HSE06 predicts that TaWMo2N4 (space group #164) has a calculated band gap of 0.00 eV.
r²SCAN predicts that Zr4CdGa (space group #97) has a lowest optical phonon at the zone centre (negative if imaginary) of 92.16 cm⁻¹.
WC gives VW (space group #227) (under biaxial strain of +1.5% in the (111) plane) a density of states within about 0.2 eV of the Fermi level of 0.904 states/eV per atom and a mean Fermi velocity of 5.083 10⁵ m/s.
SevenNet-l3i5 (machine-learned potential) gives Mg5NbO6 (space group C2/m) a formation energy of -2.33 eV/atom.
PBEsol gives GaAl5PAs5 (space group P3m1) (-2.4% biaxial strain in the (0001) plane) a lowest optical phonon at the zone centre (negative if imaginary) of 40.38 cm⁻¹, a mean electronic relative permittivity of 9.732, a long-wavelength refractive index (mean over directions) of 3.120 and a birefringence (extraordinary less ordinary index) of 0.088.
HSE06 gives Sr3MgO (space group #221) a bulk modulus of 34 GPa.
HSE06+D3 gives SbNS2Cl6 (space group #71) (external pressure of 1 GPa) a calculated band gap of 2.80 eV.
LDA gives Sc2Y (space group #139) a volume of 24.6 Å³/atom.
AM05 gives LiBaP (space group #187) a volume of 24.8 Å³/atom.
r2SCAN+D3(BJ) gives ordered In0.75Ga0.25BiS (space group #1) a formation energy of -0.47 eV/atom.
BEEF-vdW gives Au3In (space group #123) a volume of 20.3 Å³/atom. Measurements on Au3In (Pmmn) find a volume of 17.98 Å³/atom (diffraction).
B1WC predicts that In2AlBAs4 (space group #38) (external pressure of 1 GPa) has a volume of 22.1 Å³/atom.